compound & space group & case & functional & remark & highest-frequency Γ mode without LO–TO splitting [cm^-1] & observed \\
\hline
PbSr$_4$Te$_5$ & #87 & - & r2SCAN & without LO-TO splitting & 127 & - \\
ZnCuIrSr & #160 & under uniaxial strain of -1.5% in the [1-100] direction, other dimensions fixed & PET-MAD-S 1.6 (machine-learned potential) & without LO-TO splitting & 250 & - \\
Au$_2$LiSi & #225 & - & HSE06 & without LO-TO splitting & 358 & - \\
Y$_2$GaInN$_4$ & #160 & - & r2SCAN & without LO-TO splitting & 661 & - \\
Sn$_2$Be$_2$PAs$_3$ & #5 & - & PET-OMAD-S (machine-learned potential) & without LO-TO splitting & 563 & - \\
In2Al2As3P & R3m & - & r2SCAN & without LO-TO splitting & 373 & - \\
Al$_2$ZnSeTe$_3$ & #1 & under uniaxial strain of -2.25% in the [001] direction, other dimensions fixed & PBEsol & without LO-TO splitting & 350 & - \\
AlRbPH & #186 & - & PET-OMat-S (machine-learned potential) & without LO-TO splitting & 1642 & - \\
BiS$_2$ & #12 & - & r2SCAN+D3(BJ) & without LO-TO splitting & 498 & - \\
rocksalt InSe & - & (001) in-plane biaxial strain of +0.75% & PBEsol & doubtful: the k-mesh, or the interpolation on it, may be too coarse; without LO-TO splitting & 109 & unstrained InSe (gamma (layered), R3m): highest zone-centre phonon = 227 cm⁻¹ (Raman) \\
A15 AuTa$_3$ & - & under uniaxial strain of +1% in the [001] direction, other dimensions fixed & HSE06 & without LO-TO splitting & 249 & - \\
Al$_3$Cu$_3$Ag$_2$ & #155 & - & PBEsol & without LO-TO splitting & 353 & - \\